Calculated properties

## zirconium titanium nickel silicide Zr2TiNiSi4 [No. 6], uniaxial strain ∥ [010]: -1%
GGA-PBE results
density of states N(E) averaged over approximately E_F ± 0.2 eV: 0.507 states/eV per atom
energy relative to the unstrained structure: 0.785 meV/atom
uniaxial stress (+ tensile, − compressive): -1.582 GPa

## SnGeSiSe6 [No. 3], (100)-plane biaxial strain: +1.6%
GGA-PBEsol results
remark: doubtful: the gap is so narrow that the bands may be inverted
effective mass of electrons: 0.08 m0

## CeC3O6H3 [No. 160], (0001)-plane biaxial strain: -2%
GGA-PBEsol results
lattice parameter along the a axis: 10.44 Å
c-axis lattice parameter: 4.124 Å
theoretical density: 3.523 g/cm³
mean NN distance: 1.284 Å
shortest C–neighbor distance in the first coordination shell: 1.112 Å
first-shell C bond distance (max.): 1.112 Å
experiment: unstrained CeC3O6H3 (R3m): a = 10.706, c = 4.12 Å (296 K, diffraction)

## octalithium plumbate [No. 148], (11-20)-plane biaxial strain: -3%
GGA-PBEsol results
c-axis lattice parameter: 15.18 Å
theoretical density: 4.466 g/cm³
mean NN distance: 1.909 Å
shortest O–neighbor distance in the first coordination shell: 1.835 Å
first-shell O bond distance (max.): 2.226 Å
out-of-plane strain ε_⊥ for the (11-20) orientation: 2.474 %
experiment: unstrained Li8PbO6 (R-3): a = 5.543, c = 15.63 Å (diffraction)

## indium aluminum nitride In5AlN6 [No. 146]
GFN1-xTB (tight binding) results
cell volume per atom: 16.5 Å3/atom

## CaTiAsBr [No. 25], with the lattice vectors of CaTiAsI
revPBE results
average Fermi velocity: 2.047 10⁵ m/s
largest local magnetic moment (spin contribution): 1.750 μB

## theta-TaN [P-6m2], +1.6% uniaxial strain along [1-100]
vdW-DF results
lowest zone-center optical phonon frequency (negative if imaginary): 480.7 cm^-1

## tantalum diselenide, ultrathin sheet, with the lattice vectors of TaS2
r²SCAN results
density of states N(E) averaged over approximately E_F ± 0.2 eV: 0.782 states/eV per atom

## H2GeMoO6 [No. 148]
GGA-PBE results
cell volume per atom: 8.2 Å3/atom

## Fe6CoPt [P4/mmm], -2.4% uniaxial strain along [110]
GGA-PBE results
density of states N(E) averaged over approximately E_F ± 0.2 eV: 0.621 states/eV per atom
spin polarization near E_F: -45.83 %
largest local magnetic moment (spin contribution): 2.742 μB
energy relative to the unstrained structure: 3.299 meV/atom
uniaxial stress (+ tensile, − compressive): -3.534 GPa

## ordered Rh3Ge0.5Si0.5 [No. 123]
RPBE results
remark: doubtful: it includes the strain energy of another functional's geometry
ΔE_f: -0.26 eV/atom

## HfSn3Se6S2, sheet
HSE06@PBE results
calculated smallest valence-to-conduction band gap at the same k-point: 0.956 eV

## ordered Mg0.5Zn0.5O [No. 31], uniaxially strained by +3% along [010], zero transverse strain
rigid-ion Morse (force field) results
energy relative to the unstrained structure: 4.511 meV/atom
uniaxial stress (+ tensile, − compressive): 3.937 GPa

## BaSnCl4 [R-3m]
GGA-PBEsol results
effective mass of electrons: 0.76 m0

## Al5P3N2 [No. 160]
GGA-PBE results
cell volume per atom: 16.4 Å3/atom

## Ca2AlNbO6 [P4/mmm]
GGA-PBE results
isotropic shear modulus μ (Hill approximation): 97.60 GPa
isotropic Young's modulus in the Voigt–Reuss–Hill (VRH) scheme: 246.1 GPa
c11: 354.0 GPa
c12: 89.66 GPa
c13: 94.07 GPa